{"compound": "CdSiF₆", "space_group": "R-3", "method": "r2SCAN+D3(BJ)-ATM", "electron effective mass [mₑ]": 0.60}
{"compound": "Al₂RuTi", "space_group": "F-43m", "system": "P = 12 GPa", "method": "B1WC", "remark": "without LO-TO splitting", "top zone-centre optical mode [cm⁻¹]": 424}
{"compound": "W₂Se₂STe", "space_group": "Cm", "method": "HSE", "remark": "doubtful: it includes the strain energy of another functional's geometry", "mixing energy relative to W₂S₃Te and W₂Se₃Te in the Imm2 structure [meV atom⁻¹]": 9.253}
{"compound": "indium monoantimonide (InSb)", "system": "+4.5% isotropic strain within the (111) plane", "method": "GGA-PBEsol", "average volume per atom [Å³/atom]": 36.7, "experiment": "unstrained InSb (F-43m): volume 34.12 Å³/atom (diffraction)"}
{"compound": "In₃As₂", "space_group": "R-3m", "method": "PET-OMAD-S (machine-learned potential)", "remark": "without LO-TO splitting", "top zone-centre optical mode [cm⁻¹]": 143}
{"compound": "SnTi₄AgC₂", "space_group": "P-6m2", "method": "mBEEF", "ΔHf [eV per atom]": -0.66}
{"compound": "wurtzite SiGe", "system": "P = 2 GPa", "method": "PET-MAD-S 1.6 (machine-learned potential)", "wavenumber of the lowest-lying optical phonon at the Brillouin zone centre (negative if imaginary) [cm⁻¹]": 78.83}
{"compound": "InPS₃", "space_group": "C2/m", "method": "r2SCAN+D3(BJ)", "⟨dNN⟩ (P site, 5-fold coordination) [Å]": 2.455}